Computed values

## NaLaRu2O6 (Amm2), biaxial ε_∥ = +1%, (001) plane
GGA-PBE results
average DOS within approximately ±0.2 eV of the Fermi level: 0.541 states/eV per atom
spin polarisation in the vicinity of the Fermi level: -2.56 %
largest on-site spin moment: 0.458 Bohr magnetons
strain energy: 2.187 meV atom⁻¹
direction-averaged in-plane stress σ_ip (positive for tension): 3.088 GPa

## Sc2In2AlN5 (R3m)
PET-OMat-S (machine-learned potential) results
B_0: 187 GPa

## Hf3ZrO8 (Cmmm)
GGA-PBEsol results
unit cell dimension a: 7.116 Å
cell length b: 10.06 Å
c-axis lattice parameter: 3.558 Å
crystal density: 9.837 g/cm^3
mean nearest-neighbour distance: 2.174 Å

## lithium metaborate (P21/c), at 4 gigapascals
HSE06@PBE results
calculated smallest valence-to-conduction band gap at the same k-point: 8.259 eV
experiment: LiBO2 (P21/c) at ambient pressure: optical gap = 7.56 eV (vacuum-UV transmission cutoff)

## AlBP2 (Pm)
GGA-PBE results
m_e*: 0.38 m0

## PbSi (Pm-3m)
r²SCAN results
remark: doubtful: it includes the strain energy of another functional's geometry
formation enthalpy: 0.70 eV atom⁻¹

## MnFePtNi (Pmmm), biaxial ε_∥ = -0.8%, (001) plane
GGA-PBEsol results
maximum first-shell Pt–neighbour separation r_max: 2.596 Å
out-of-plane strain ε_⊥ for the (001) orientation: 0.787 %

## CaHgOS (P63mc), +1.6% (0001) biaxial strain, out-of-plane dimension fixed
GGA-PBEsol results
lowest ω_opt(Γ) (< 0 if imaginary): 23.85 cm-1